When Zn2SSe [P63mc] is calculated with SevenNet-l3i5 (machine-learned potential), the heat of formation is -0.75 eV atom⁻¹.

We ran PET-OMAD-S (machine-learned potential) on BaSiN2 [Cmce] and found that its average volume per atom is 15.0 Å³ per atom. In experiments on it, the volume is 15.09 Å³/atom (150 K, diffraction).

When PZT 50/50 [Pmm2] is calculated with MACE-MPA-0 (machine-learned potential) (remark: doubtful: it relaxed to a cell whose proportions differ from the given one's by over 8%; without LO-TO splitting), the highest-frequency Γ mode without LO–TO splitting is 739 1/cm.

When AgAl [P-6m2] (+2.4% biaxial strain in the (0001) plane) is calculated with LDA+SOC, the computed band gap is 0.00 eV.

When a sheet of AlBAs2 is calculated with DFT-PBEsol (remark: without LO-TO splitting), the highest-frequency Γ mode without LO–TO splitting is 769 1/cm.

When IGZO [R3m] is calculated with PBEsol+D3(BJ), the average volume per atom is 11.5 Å³ per atom.

We ran DFT-PBE on SnMgO2 [Imma] (+3% biaxial strain in the (001) plane) and found that its computed minimum vertical band gap is 1.619 eV.

When Sc2Al3BN6 [Cm] is calculated with PET-OMat-S (machine-learned potential), the average volume per atom is 10.9 Å³ per atom.

When beta-tridymite silica (+0.8% biaxial strain in the (10-10) plane) is calculated with non-SCC DFTB (tight binding), the average volume per atom is 16.3 Å³ per atom. Experiment gives unstrained SiO2 (P63/mmc) a volume of 15.23 Å³/atom (diffraction).

We ran HSE06@PBE on Ge3HfO8 [Immm] (-1.5% uniaxial strain along [010]) and found that its computed minimum vertical band gap is 3.482 eV.

When carbon [Fmmm] (+1% uniaxial strain along [100]) is calculated with DFT (LDA), the average volume per atom is 8.5 Å³ per atom. When unstrained C (Fmmm) is measured, the volume is 8.74 Å³/atom (diffraction).

We ran DFT-PBE on WMo3S3Te5 [Pm] and found that its direction-averaged hole mass mh (harmonic mean) is 2.116 m_0.

When sodium hexafluorogallate [Fm-3m] (on the lattice of Na3InF6) is calculated with GW (G0W0 from PBEsol), the computed minimum vertical band gap is 9.130 eV.

We ran DFT-PBE on PbGe2SiO8 [P2] and found that its density ρ is 6.877 g/cc, its mean nearest-neighbour distance is 1.854 angstrom, its unit-cell parameter a is 4.535 angstrom, its b lattice parameter is 5.501 angstrom, its c-axis length is 4.932 angstrom and its β angle of the conventional unit cell is 93.63 degrees.

We ran DFT-PBEsol on GaAlAs2 [P3m1] (+3% biaxial strain in the (0001) plane) and found that its unit-cell parameter a is 4.131 angstrom, its c-axis length is 19.56 angstrom, its density ρ is 4.250 g/cc, its mean nearest-neighbour distance is 2.479 angstrom, its shortest As nearest-neighbour distance is 2.475 angstrom and its longest As–neighbour distance in the first coordination sphere is 2.513 angstrom.

We ran DFT-PBE on tetragonal perovskite lead titanate (+0.8% uniaxial strain along [001]) and found that its average volume per atom is 14.1 Å³ per atom. Experimentally, unstrained PbTiO3 (P4mm) has a volume of 12.62 Å³/atom (298 K, diffraction).

When In2Ga5N7 [I-4m2] (-0.8% biaxial strain in the (001) plane) is calculated with DFT-PBEsol, the average volume per atom is 12.4 Å³ per atom.

We ran revPBE on epsilon-iron monosilicide and found that its average volume per atom is 11.2 Å³ per atom.

When Ru4Ge3C [R3] (+1% uniaxial strain along [0001]) is calculated with DFT-PBE, the unit-cell parameter a is 7.054 angstrom, the c-axis length is 7.786 angstrom, the density ρ is 9.415 g/cc, the mean nearest-neighbour distance is 2.196 angstrom, the shortest C nearest-neighbour distance is 2.049 angstrom and the longest C–neighbour distance in the first coordination sphere is 2.136 angstrom.

When Ti4W3IrSi8 [Pm] is calculated with PET-MAD-S 1.6 (machine-learned potential) (remark: doubtful: it relaxed to a cell whose proportions differ from the given one's by over 8%), the heat of formation is -0.41 eV atom⁻¹.

When a two-dimensional crystal of Zr4SSe7 (-1.5% biaxial strain in its plane) is calculated with WC, the VBM depth below vacuum is 5.57 eV.

We ran r²SCAN0 on double perovskite Ba2ScNbO6 and found that its computed minimum vertical band gap is 5.233 eV.

We ran PBE+D3(BJ) on 4H-silicon carbide (+1% biaxial strain in the (10-10) plane, other dimensions held) and found that its total energy per atom referenced to zero strain is 3.713 meV atom⁻¹ and its average in-plane normal stress (+ tensile, − compressive) is 5.562 GPa.

We ran DFT-HSE06 on Mn3IrP [P-4m2] and found that its maximum local spin moment is 4.100 μ_B.